First-principles data

| Formula | Symmetry | experiment | Theory | Volume [Å³ per atom] |
|---|---|---|---|---|
| Cs3Na2Cl5 | Immm | - | HSE06 | 32.6 |
| Hf2TaMn3 | P-3m1 | - | PBEsol | 14.7 |
| CeNi4Zn8 | I4/mmm | - | r²SCAN | 14.0 |
| LiCaN | Pnma | - | optB86b-vdW | 14.1 |
| Ca2FePdO6 | P21/c | - | r²SCAN+U | 11.2 |
| La6ZnSi2 | Immm | - | r²SCAN | 30.4 |
| Sr3Ni4Zn4 | I-43m | - | r²SCAN | 19.4 |
| Ba3Pt4Bi4 | Immm | - | r²SCAN+rVV10 | 28.8 |
| Fe5Ir3 | Cmmm | - | r²SCAN+rVV10 | 13.1 |
| VSbO5 | Cc | - | r²SCAN | 13.8 |
| CuZn2GaTe4 | I-42m | - | r²SCANh | 27.9 |
| 2H-LiNbS2 | - | volume 15.49 Å³/atom (diffraction) | HSE06 | 15.6 |
| trigonal yttrium oxyfluoride | - | volume 13.10 Å³/atom (diffraction) | r²SCAN | 13.1 |
| V3Mn2Ru | P4/mmm | - | OFR2 | 12.1 |
| ZnGeTeO6 | P312 | - | r²SCAN | 10.8 |
| BaCo2(PO4)2 | P-3 | volume 15.01 Å³/atom (diffraction) | r²SCAN+U | 15.4 |
| K2PtSe2 | Immm | - | r²SCAN+rVV10 | 26.4 |
| trigonal LN | - | volume 10.55 Å³/atom (diffraction) | r²SCANh | 10.5 |
| ZrNbCu | P4/nmm | - | r²SCAN | 17.5 |
| IrPt2Au | P4/mmm | - | r²SCAN | 15.6 |
| Sr2Nb5O9 | P4/mmm | volume 12.91 Å³/atom (293 K, diffraction) | r²SCAN | 13.0 |
| Y4MgIr | F-43m | - | r²SCAN | 27.3 |
| Ca3GaN3 | P63/m | - | HSE06 | 16.0 |
| CsMgScS3 | Cmcm | - | r²SCAN | 26.4 |